Calculated properties

Compound; Space group; System; measured; Functional; Remark; Result
Ir3In; Pm-3m, no. 221; -; -; GGA-PBEsol; doubtful; mean Fermi velocity ⟨v_F⟩ 3.285 10⁵ m/s
trigonal Te; P3121; -0.75% uniaxial strain along [11-20]; unstrained Te (trigonal, P3121): highest zone-centre phonon = 140 cm⁻¹ (300 K, Raman scattering); MACE-MPA-0+D3(BJ) (machine-learned potential); "doubtful: it relaxed to a cell whose proportions differ from the given one's by over 8%; without LO-TO splitting"; highest optical phonon frequency at Γ 97 cm⁻¹
Ni2Cu; I4/mmm, no. 139; -; -; r²SCAN+rVV10; -; net spin moment 0.44 μB per atom
NdNi2Si; P63/mmc; -; -; GGA-PBE; -; "a 5.307 Å; unit cell dimension c 15.34 Å"
GeSi3O8; C2/m, no. 12; under biaxial strain of -2.4% in the (001) plane; -; GGA-PBE; -; frequency of the lowest Γ-point optical mode (negative values denote imaginary frequencies) 215.4 cm⁻¹
nickel(II) chloride; Fm-3m, no. 225; at 3 GPa; -; DFT-LDA; -; net spin moment 0.67 μB per atom
B32 LiGa; -; cell parameters taken from LiAl; -; r²SCAN; without LO-TO splitting; highest optical phonon frequency at Γ 333 cm⁻¹
Pt2GeSi; Pmc2_1, no. 26; under biaxial strain of +2% in the (001) plane; -; revTPSS; -; DOS near E_F (about ±0.2 eV) 0.255 states/eV per atom